* OsRuAs4 in P2/m, +1.5% uniaxial strain along [001], other dimensions held: PET-MAD-S 1.6 (machine-learned potential) energy relative to the unstrained structure 4.497 meV/atom, uniaxial stress (tension positive) 5.451 GPa
* monoclinic RuCoNi2Si8 in No. 10, biaxial ε∥ = -1.5%, (001) plane: DFT (PBE) maximum first-shell bond length around silicon 2.985 Å, perpendicular strain ε⊥ along the (001) normal 1.458 %
* zinc metasilicate ilmenite: MACE-MPA-0 (machine-learned potential) cell volume per atom 9.3 Å3/atom [experiment: ZnSiO3 (C2/c): volume = 11.05 Å³/atom (diffraction)]
* orthorhombic ordered Hf0.5Ti0.5C in No. 59: DFT (PBEsol) calculated density 9.357 g/cc, mean nearest-neighbor separation 2.194 Å, cell length a 3.153 Å, b-axis lattice constant 4.476 Å, unit-cell edge length c 6.296 Å, average distance from the C site to its 9 nearest neighbors 2.518 Å
* 4H diamond (C) in P63/mmc: DFT (PBE) electron effective mass m* 0.52 m0 [experiment: C (diamond, Fd-3m): electron mass = 0.386 m_e (single crystal, conductivity, time-resolved cyclotron resonance)]
* rhombohedral Pb7S4Se3 in No. 160: SCAN (remark: doubtful: it includes the strain energy of another functional's geometry) relative energy taking the R-3m atomic ordering with 29% unlike-species pairs as zero -0.068 meV/atom
* monoclinic ordered Sn1.5Ge1.5N4 in No. 6, biaxial ε∥ = -3%, (001) plane: DFT (PBEsol) cell volume per atom 13.7 Å3/atom
* atokite (Pd3Sn): DFT (PBE) bulk modulus B 150 GPa
* trigonal PtS2 (platinum disulfide) in No. 164: GFN1-xTB (tight binding) lowest zone-center optical phonon frequency (negative if imaginary) -254.2 cm⁻¹
* Na2MgSn in P63/mmc, +2% uniaxial strain along [0001], other dimensions held: WC energy relative to the unstrained structure 1.326 meV/atom, uniaxial stress (tension positive) 0.705 GPa
* cubic ordered Sn0.5Si0.5O2 in No. 216: DFT-LDA (remark: without LO-TO splitting) highest-frequency Γ mode without LO–TO splitting 1085 cm⁻¹
* rhombohedral Zr2Nb2MoC5 in No. 166, biaxial ε∥ = +1.5%, (11-20) plane: MACE-MPA-0 (machine-learned potential) energy relative to the unstrained structure 8.778 meV/atom, average in-plane stress (tensile positive) 7.730 GPa